compound & symmetry & case & theory & remark & result & experiment \\
\hline
VSeO$_4$ & P2$_1$/c & no spin & AM05+U & doubtful: it includes the strain energy of another functional's geometry & ΔE with respect to the FM-initialized state 579.7 meV per V atom & - \\
GaAl5P3As3 & P3m1 & - & DFT (PBEsol) & - & ε(0) 11 & - \\
fluorite-type cobalt disilicide & Fm$\bar{3}$m & +3% biaxial strain in the (001) plane, other dimensions held & GFN1-xTB (tight binding) & - & strain energy 25.95 meV atom⁻¹; direction-averaged in-plane stress σ$_{ip}$ (positive for tension) 9.066 GPa & - \\
zinc aluminate spinel & Fd$\bar{3}$m & +1.5% biaxial strain in the (001) plane & HSE06@PBE & - & calculated band gap 5.6 eV & - \\
Ru & Fm-3m & - & DFT-LDA & - & K$_0$ 361 GPa & Ru (hcp, P63/mmc): bulk modulus 323.4 GPa (powder, 300 K, XRD compression curve to 151 GPa) \\
GaAlN2 & R-3m & - & r2SCAN meta-GGA & - & mean atomic volume 9 A^3/atom & - \\
nickel(II) chloride & - & 2D slab, on the lattice of ZnCl2 & DFT (PBEsol) & - & magnetization M 0.7 Bohr magnetons per atom & - \\
NaPdFeF$_6$ & P4$_2$nm & - & r2SCAN meta-GGA & - & magnetization M 0.3 Bohr magnetons per atom & - \\
NbW & Cmmm & - & MACE-MPA-0 (machine-learned potential) & - & K$_0$ 280 GPa & - \\
ZrSnSe$_4$ & Imma & +1% biaxial strain in the (100) plane & MACE-MPA-0 (machine-learned potential) & - & strain energy 0.933 meV atom⁻¹; direction-averaged in-plane stress σ$_{ip}$ (positive for tension) 0.521 GPa & - \\
Cu$_2$HgTiS$_4$ & I$\bar{4}$2m & - & DFT-LDA & doubtful: it includes the strain energy of another functional's geometry & ΔE$_f$ -0.7 eV atom⁻¹ & - \\
Ba$_2$RuTaO$_6$ & P4/mmm & - & MACE-MPA-0 (machine-learned potential) & - & mean atomic volume 14 A^3/atom & - \\
TaWSe$_4$ & P$\bar{6}$m2 & on the lattice of TaWS4 & rVV10 & - & density of electronic states g(E) within roughly 0.2 eV on either side of the Fermi level 0.470 states/eV per atom & - \\
NiAgCu$_2$ & I$\bar{4}$m2 & +1.2% uniaxial strain along [110] & r2SCAN meta-GGA & - & density of electronic states g(E) within roughly 0.2 eV on either side of the Fermi level 0.440 states/eV per atom; mean carrier speed at the Fermi energy 6.046 10⁵ m/s; strain energy 0.616 meV atom⁻¹; σ (uniaxial, tension positive) 1.350 GPa & - \\
β-Sn3N4 & P63/m & +3% biaxial strain in the (0001) plane, other dimensions held & DFT (PBEsol) & - & lowest optical phonon frequency at Γ (imaginary shown as negative) 56.73 cm-1 & - \\
La$_3$RuAl$_2$O$_9$ & P4/mmm & - & DFT (PBE) & doubtful: it includes the strain energy of another functional's geometry & ΔE$_f$ -2.8 eV atom⁻¹ & - \\
In$_2$AlP$_2$As & Cm & +2% uniaxial strain along [010], other dimensions held & DFT (PBEsol) & doubtful & average high-frequency dielectric constant 11.41; polarization-averaged long-wavelength refractive index 3.378 & - \\
ordered HfGe$_{0.75}$Sn$_{0.25}$ & R3m & - & DFT (PBE) & - & mean atomic volume 21 A^3/atom & - \\
SnSeTe & - & sheet & r2SCAN meta-GGA & doubtful & electron affinity χ 5.2 eV & - \\
WTaSe$_2$Te$_2$ & P$\bar{6}$m2 & +0.8% uniaxial strain along [1-100] & rev-vdW-DF2 & - & lattice parameter along the a axis 3.512 angstrom; c lattice constant 13.47 angstrom; D$_{calc}$ 9.019 g/cm³; average nearest-neighbor distance ⟨d$_{NN}$⟩ 2.675 angstrom; minimum distance from Se to its nearest neighbors 2.614 angstrom; longest Se bond length in the first coordination shell 2.621 angstrom & - \\
Hf$_2$ZrSnS$_8$ & I$\bar{4}$2m & - & SevenNet-0+D3(BJ) (machine-learned potential) & - & C$_{44}$ 3.90 GPa; polycrystalline Poisson's ratio ν (Hill average) 0.449 & - \\
TiSiC$_2$ & P6$_3$mc & +3% biaxial strain in the (0001) plane & HSE06 hybrid DFT & - & calculated smallest direct gap 1.908 eV & - \\
AlBN$_2$ & R3m & - & PET-OMat-S (machine-learned potential) & - & mean atomic volume 8 A^3/atom & - \\
MnZnOS & P3m1 & - & DFT (PBE) & - & Voigt–Reuss–Hill shear modulus 27.16 GPa; Young's modulus (Voigt–Reuss–Hill average) 73.56 GPa; C$_{11}$ 131.5 GPa; C$_{12}$ 69.13 GPa; C$_{13}$ 55.85 GPa; C$_{33}$ 131.8 GPa & - \\
Cr$_3$Ge & Pm$\bar{3}$m & -2.25% biaxial strain in the (111) plane, other dimensions held & r2SCAN meta-GGA & - & calculated band gap 0.0 eV & unstrained Cr3Ge (A15, Pm-3n): band gap 0 eV (a metal, no gap) \\
TiW2B6 & R-3m & - & DFT (PBEsol) & - & ΔE$_f$ -0.5 eV atom⁻¹ & - \\
ScBiO$_2$Te & I4mm & -3% biaxial strain in the (110) plane & PW91 & - & calculated smallest direct gap 1.649 eV & - \\
α-quartz GeO2 & P3121 & - & MACE-MPA-0+D3(BJ) (machine-learned potential) & - & mean atomic volume 14 A^3/atom & volume 13.53 Å³/atom (diffraction) \\
Ta$_2$Nb$_2$CN$_3$ & P4/mmm & at 6 GPa & r2SCAN meta-GGA & - & density of electronic states g(E) within roughly 0.2 eV on either side of the Fermi level 0.444 states/eV per atom & - \\
HfZr4V2N7 & Cm & -1% biaxial strain in the (001) plane & DFT (PBEsol) & - & density of electronic states g(E) within roughly 0.4 eV on either side of the Fermi level 0.405 states/eV per atom; strain energy 4.006 meV atom⁻¹; direction-averaged in-plane stress σ$_{ip}$ (positive for tension) -5.838 GPa & - \\
Ni2Si & Pnma & - & BLYP & - & calculated band gap 0.0 eV & band gap 0 eV (metallic, no gap) \\
Li$_4$Au$_2$GaPb & R3m & - & DFT (PBE) & - & density of electronic states g(E) within roughly 0.2 eV on either side of the Fermi level 0.291 states/eV per atom & - \\